- Ba2CoAuN2 (Pmmm): PET-OMat-S (machine-learned potential) bulk modulus B_0 80 GPa
- Hf4Ni4TlInSb2 (I-4): PET-OMat-S+D3(BJ) (machine-learned potential) bulk modulus B_0 135 GPa
- V2Ni3Pd3 (Fmmm): r2SCAN bulk modulus B_0 192 GPa
- ordered Cd0.25Zn0.75S0.5Se0.5 (Pmm2, No. 25): PBEsol bulk modulus B_0 67 GPa
- ZrSrTeO6 (P312, No. 149): MACE-MPA-0 (machine-learned potential) bulk modulus B_0 84 GPa
- Y3SiN (Pm-3m, No. 221): SevenNet-l3i5 (machine-learned potential) bulk modulus B_0 72 GPa
- FeCu7 (I4/mmm, No. 139): PET-OMat-S (machine-learned potential) bulk modulus B_0 141 GPa
- LuNa3Cl6 (R-3, No. 148): PET-OMAD-S+D3(BJ) (machine-learned potential) bulk modulus B_0 25 GPa
- Ir8Nb (I4/mmm, No. 139): SevenNet-0 (machine-learned potential) bulk modulus B_0 323 GPa
- SrGeS2 (P4/mmm, No. 123): r2SCAN bulk modulus B_0 60 GPa
- Rb2TiF5 (P4/mmm): SevenNet-l3i5 (machine-learned potential) bulk modulus B_0 19 GPa
- Te (Pm-3m), at 1.5 GPa: PBEsol bulk modulus B_0 66 GPa [experimental value: Te (P3121) at ambient pressure: bulk modulus 24 GPa]
- Zn6Au2CoTa3 (Cmmm, No. 65): PET-OMat-S (machine-learned potential) (remark: not the ground state) bulk modulus B_0 135 GPa
- Cu2FeSc8 (C2/m, No. 12): MACE-MPA-0 (machine-learned potential) bulk modulus B_0 72 GPa
- AgRh7 (Fm-3m, No. 225): PBEsol bulk modulus B_0 266 GPa
- Fe5Ge2Si (Fmmm, No. 69): PET-OMat-S (machine-learned potential) (remark: not the ground state) bulk modulus B_0 219 GPa
- PdRuHf2P2 (I-42d, No. 122): PET-MAD-S 1.6 (machine-learned potential) bulk modulus B_0 175 GPa
- SnSi7 (P-4m2), on the lattice of GeSi7: GFN1-xTB (tight binding) bulk modulus B_0 100 GPa
- IrAg2I6 (R-3, No. 148): r²SCAN+D3(BJ) bulk modulus B_0 21 GPa
- CrSr2O3H (Immm, No. 71): SevenNet-l3i5 (machine-learned potential) (remark: not the ground state) bulk modulus B_0 98 GPa
- AlPO4 (Cmcm): SevenNet-l3i5+D3(BJ) (machine-learned potential) bulk modulus B_0 124 GPa [experimental value: bulk modulus 118 GPa]
- Al6CrHf (P4/mmm, No. 123): PET-OMat-S (machine-learned potential) bulk modulus B_0 103 GPa
- In3Ir4Fe (P4/mmm, No. 123): MACE-MPA-0 (machine-learned potential) bulk modulus B_0 193 GPa
- Pb2CdS3 (Immm): LDA bulk modulus B_0 71 GPa